Calculated properties

Crystal	Space group	System	Theory	Mean atomic volume [Å^3/atom]	measured
Cu<sub>28</sub>GeLa<sub>3</sub>O<sub>48</sub>	Cm	-	r2SCAN+U	9.7	-
B<sub>2</sub>La<sub>5</sub>N<sub>6</sub>	C2/m	-	r²SCAN	15.6	volume 15.60 Å³/atom (diffraction)
Ca<sub>24</sub>O<sub>32</sub>SnTi<sub>3</sub>	Pm-3m	-	r2SCANh	14.0	-
Ag<sub>7</sub>Cd<sub>4</sub>KS<sub>16</sub>Si<sub>4</sub>	P1	-	r2SCANh	22.8	-
As<sub>23</sub>Ir<sub>8</sub>P	Pm	-	r²SCAN	19.2	-
half-Heusler ScNiSb	F-43m	-	r2SCAN+rVV10	18.5	-
Al<sub>7</sub>NiO<sub>24</sub>Y<sub>8</sub>	P-1	-	r2SCAN0	10.1	-
In<sub>2</sub>PPd<sub>3</sub>	Cmcm	-	r²SCAN	17.9	-
As<sub>32</sub>Be<sub>15</sub>PbSi<sub>16</sub>	I-4	-	r²SCAN	19.4	-
V2Cu3Sb4	P63/mmc	no spin	r²SCAN	18.4	-
Ga<sub>2</sub>I<sub>8</sub>Mn	C2/m	-	r2SCAN+U+rVV10	39.0	-
BaSr23Ca8O32	P4/mmm	-	r2SCAN0	16.3	-
HgHoNi	Cmcm	-	r²SCAN	19.7	-
Au<sub>4</sub>Cs<sub>12</sub>K	Im-3	-	r²SCAN	78.7	-
fluorite-type strontium dichloride	-	-	r²SCAN	28.5	volume 28.30 Å³/atom (diffraction)
Ti3SbH	Pm-3m	no spin	r²SCAN	14.2	-